Calculated properties

Q: What does PBE+D3(BJ) give for Sn3S2Se4 (C2/m)?
A: The volume is 24.5 A^3/atom.

Q: What does DFT-LDA give for AlInP2 (P-4m2)?
A: The volume is 22.3 A^3/atom.

Task: estimate the DFT (PBEsol) result for cubic perovskite barium zirconate.
Answer: volume 14.7 A^3/atom
Experiment gives it a volume of 14.73 Å³/atom (diffraction).

Task: estimate the PET-OMat-S (machine-learned potential) result for Sc2Nb2AuAg (Cm).
Answer: volume 19.4 A^3/atom

Task: estimate the MACE-MPA-0 (machine-learned potential) result for L1₂-ordered AgPd3.
Answer: volume 16.0 A^3/atom

Q: What does DFT (PBE) give for fcc magnesium?
A: The volume is 23.0 A^3/atom.
In the lab, Mg (P63/mmc) shows a volume of 23.79 Å³/atom (diffraction).

Q: What does DFT (PBEsol) give for Pb2ZrHfO6 (Pmm2)?
A: The volume is 14.3 A^3/atom.

Q: What does MACE-MPA-0 (machine-learned potential) give for In4N3Cl3 (Cm) (remark: doubtful: it relaxed to a cell whose proportions differ from the given one's by over 8%)?
A: The volume is 22.5 A^3/atom.

Task: estimate the DFT (PBE) result for Nb4AlTe8 (F-43m).
Answer: volume 27.5 A^3/atom

Task: estimate the GFN1-xTB (tight binding) result for CoIr2Ni5Si8 (Pm).
Answer: volume 14.0 A^3/atom

Q: What does DFT (PBEsol) give for SrPbTi2O6 (I-42m)?
A: The volume is 11.9 A^3/atom.

Q: What does r2SCAN meta-GGA give for ordered Al0.25In0.5Ga0.25As0.5P0.5 (Cmm2)?
A: The volume is 24.2 A^3/atom.

Task: estimate the GFN1-xTB (tight binding) result for zincblende aluminum phosphide.
Answer: volume 21.5 A^3/atom

Task: estimate the optB88-vdW result for AuTe2I (Pmma).
Answer: volume 31.3 A^3/atom
Experimentally, AuTe2I (Pmma) has a volume of 30.24 Å³/atom (diffraction).

Q: What does GFN1-xTB (tight binding) give for Cu6Br2FI3 (P31m)?
A: The volume is 25.4 A^3/atom.

Q: What does SevenNet-l3i5 (machine-learned potential) give for Pd4Pt2Si3 (Amm2)?
A: The volume is 14.6 A^3/atom.

Q: What does PET-MAD-S 1.6 (machine-learned potential) give for tetragonal indium monotelluride (I4/mcm)?
A: The volume is 33.2 A^3/atom.
As measured, InTe (Fm-3m) has a volume of 29.22 Å³/atom (diffraction).

Task: estimate the PET-OMat-S (machine-learned potential) result for NiAs-type magnesium telluride.
Answer: volume 26.7 A^3/atom
In experiments on MgTe (P63mc), the volume is 33.00 Å³/atom (diffraction).

Task: estimate the DFT (PBE) result for ordered SnGe0.5Si1.5N4 (Pm).
Answer: volume 12.8 A^3/atom

Q: What does r2SCAN meta-GGA give for Li9Bi2Sb (Immm)?
A: The volume is 18.4 A^3/atom.

Q: What does SevenNet-l3i5 (machine-learned potential) give for Sr2TiSnO6 (P4/mbm)?
A: The volume is 13.0 A^3/atom.

Task: estimate the DFT (PBEsol) result for In2Ga2PSb3 (Cm).
Answer: volume 29.1 A^3/atom

Q: What does DFT (PBEsol) give for stishovite (SiO2) (P42/mnm)?
A: The volume is 7.9 A^3/atom.
As measured, it has a volume of 7.79 Å³/atom (diffraction).

Q: What does r2SCAN meta-GGA give for VCr (Pm-3m)?
A: The volume is 12.1 A^3/atom.

Task: estimate the DFT (PBE) result for germanium dioxide (I4_1/amd).
Answer: volume 11.1 A^3/atom
In experiments on GeO2 (P42/mnm), the volume is 9.23 Å³/atom (diffraction).

Q: What does PBE+D3(BJ) give for indium antimonide (P4/nmm)?
A: The volume is 27.6 A^3/atom.
In experiments on InSb (F-43m), the volume is 33.85 Å³/atom (diffraction).

Q: What does RPBE give for Pd6BiSb3Se4 (Cm)?
A: The volume is 22.5 A^3/atom.

Task: estimate the PET-OMAD-S (machine-learned potential) result for Ga2Al3As3Sb2 (Cm).
Answer: volume 25.2 A^3/atom

Task: estimate the PET-MAD-S 1.6 (machine-learned potential) result for Ag5Al (P2/m).
Answer: volume 17.0 A^3/atom

Q: What does rev-vdW-DF2 give for hexagonal diamond silicon?
A: The volume is 20.3 A^3/atom.
In experiments on Si (Fd-3m), the volume is 20.02 Å³/atom (diffraction).

Q: What does DFT (PBE) give for Ta2MoN3 (R32)?
A: The volume is 10.7 A^3/atom.

Task: estimate the rev-vdW-DF2 result for GeSb2Se4 (R3m).
Answer: volume 26.0 A^3/atom